Formula, Space group, System, Functional, Result, experiment
ThC2N4, I4/mmm, -, r2SCAN+D4, min. optical phonon freq. (Γ point) 174 1/cm; highest zone-centre phonon wavenumber with the longitudinal-optical (LO) correction 2256 1/cm, -
CuBa, P6_3/mmc, -, r²SCAN, width of the photon-energy range with indefinite permittivity 0.00 eV; chroma 17; CIELAB L* 79; CIELAB a* 5; CIELAB b* 16; lowest plasma energy Ep over electric-field directions 2.72 eV, -
InCsO2, Pna2_1, -, r²SCAN, total magnetic moment per atom 0.00 μB per atom, -
PtCeN, R-3m, -, r²SCAN, total magnetic moment per atom 0.00 μB per atom, -
NaMgSb, P4/nmm, -, r2SCAN+rVV10, volume 27.1 Å³ per atom, volume = 27.57 Å³/atom (diffraction)
orthorhombic perovskite SnSrO3, Pnma, -, "r2SCAN, averaged at 300 K", mean hole effective mass mh* 2.06 mₑ, -
CsSeCN, R3m, -, r2SCAN+rVV10, theoretical E_gap 3.88 eV, -
Al3Ga2Pt3Si, Imm2, "wavelength: 532, thickness: 10", "PBEsol, from the optical spectrum", ħω_p (Drude) 6.79 eV, -
Cr4Se5Br2, C2/m, -, r2SCAN+rVV10, total magnetic moment per atom 0.00 μB per atom, -
PbPd6Y, Fm-3m, -, PBEsol, density ρ 11.72 g/cm3; N(EF) 0.23 per eV per atom, -
TaIBr2F6, C2, -, r2SCAN+D4, total magnetic moment per atom 0.00 μB per atom, -
PdBa2P3, P2_1/c, -, r2SCAN+rVV10, spectral width of the transparent region above the lowest plasmon frequency 0.00 eV; width of the photon-energy range with indefinite permittivity 0.00 eV; chroma 1; CIELAB L* 65; CIELAB a* 1; CIELAB b* 0.00, -